DFT results

| Compound | Space group | Case | Method | Remark | Result | experiment |
|---|---|---|---|---|---|---|
| SiGe | P-3m1, No. 164 | uniaxially strained by -4.5% along [0001], zero transverse strain | PBEsol | - | lowest zone-center optical phonon frequency (negative if imaginary) 50.26 cm^-1 | - |
| Pd4B3 | C2/c, No. 15 | - | SevenNet-0 (machine-learned potential) | without LO-TO splitting | ω_max(Γ) 537 cm^-1 | - |
| Mg2ZnO3 | C2/m, No. 12 | (001) plane strained biaxially by +1.5% | MACE-MPA-0 (machine-learned potential) | - | ΔE vs. the undeformed cell 4.461 meV atom⁻¹; average in-plane normal stress (+ tensile, − compressive) 4.756 GPa | - |
| TaW3S8 | Cm, No. 8 | (100) plane strained biaxially by -1% | PBE+D3(BJ) | - | lattice parameter along the a axis 12.06 Å; b-axis length 3.167 Å; lattice parameter c 10.98 Å; density 7.923 g/cm^3; mean distance to the closest neighbouring atom 2.405 Å; shortest Ta nearest-neighbour distance 2.432 Å | - |
| MnFeCo6 | Fm-3m, No. 225 | - | PBEsol | - | computed band-gap energy 0.0 eV | - |
| ZnIn2SnO6 | P-6m2 | at 4.5 GPa | PET-OMAD-S (machine-learned potential) | - | mean atomic volume 12 A^3/atom | - |
| Si3Ge7 | R3m, No. 160 | - | PBEsol | - | mean atomic volume 22 A^3/atom | - |
| GaAl7As4Sb4 | Cm | - | PBEsol | - | directionally averaged hole effective mass (harmonic mean) 0.192 m_0 | - |
| Sb2AlAs3 | I-4m2 | - | PBEsol+D3(BJ) | - | N(E) within ~0.2 eV of EF 0.338 states/eV per atom | - |
| Al | Fm-3m | - | PBE | - | mean atomic volume 16 A^3/atom | volume = 16.60 Å³/atom (diffraction) |
| rock-salt HfN | - | (001) plane strained biaxially by +1.2% | PET-OMat-S (machine-learned potential) | - | lowest zone-center optical phonon frequency (negative if imaginary) 445.3 cm^-1 | - |
| TaWS3Se | - | atomically thin sheet, uniaxial strain of +2% in the sheet plane, transverse to the shortest primitive vector | RPBE | - | N(E) within ~0.2 eV of EF 0.468 states/eV per atom | - |
| GeTa2C2Sn | P3m1 | - | LDA | - | N(E) within ~0.2 eV of EF 0.548 states/eV per atom | - |
| Li3Co3TeO8 | C2/m | - | PBE+U | - | E_f -1.7 eV/atom | - |
| KBi4O6I | P6/mmm, No. 191 | - | LDA | - | mean atomic volume 24 A^3/atom | - |
| Mg2ScV | Pmmm, No. 47 | opposite spins on successive (100) layers | PBE | - | computed band-gap energy 0.0 eV | - |
| KLaZr2O6 | P4/mmm, No. 123 | - | PBEsol | - | CBM effective mass 0.56 m_0 | - |
| SrPbTi2O6 | Amm2 | -2% biaxial strain in the (001) plane | PBEsol | - | directionally averaged hole effective mass (harmonic mean) 0.937 m_0; ΔE vs. the undeformed cell 5.982 meV atom⁻¹; average in-plane normal stress (+ tensile, − compressive) -2.776 GPa | - |
| La3YO6 | P3m1 | - | MACE-MPA-0 (machine-learned potential) | - | mean atomic volume 16 A^3/atom | - |
| WMoS4 | P-6m2 | -2% biaxial strain in the (0001) plane | GFN1-xTB (tight binding) | doubtful: it relaxed to a cell whose proportions differ from the given one's by over 8% | ΔE vs. the undeformed cell 9.622 meV atom⁻¹; average in-plane normal stress (+ tensile, − compressive) -4.604 GPa | - |
| HfO2 | Pca21 | +3% biaxial strain in the (001) plane, other dimensions held | PBEsol | - | lowest zone-center optical phonon frequency (negative if imaginary) 95.90 cm^-1; direction-averaged optical dielectric constant 5.043; directionally averaged long-wavelength refractive index 2.246 | unstrained HfO2 (phase not stated): electronic permittivity = 4 (from refractive index squared), refractive index = 1.95 (infrared) |
| Ta2WCo9 | R3m | - | r²SCAN | - | N(E) within ~0.4 eV of EF 0.819 states/eV per atom | - |
| K2TiCl6 | P21/c, No. 14 | - | MACE-MPA-0 (machine-learned potential) | - | mean atomic volume 30 A^3/atom | K2TiCl6 (Fm-3m): volume = 26.08 Å³/atom (diffraction) |
| Mg5In | P-62m, No. 189 | (0001) plane strained biaxially by +0.8% | PET-MAD-S 1.6 (machine-learned potential) | - | ΔE vs. the undeformed cell 0.565 meV atom⁻¹; average in-plane normal stress (+ tensile, − compressive) 0.507 GPa | - |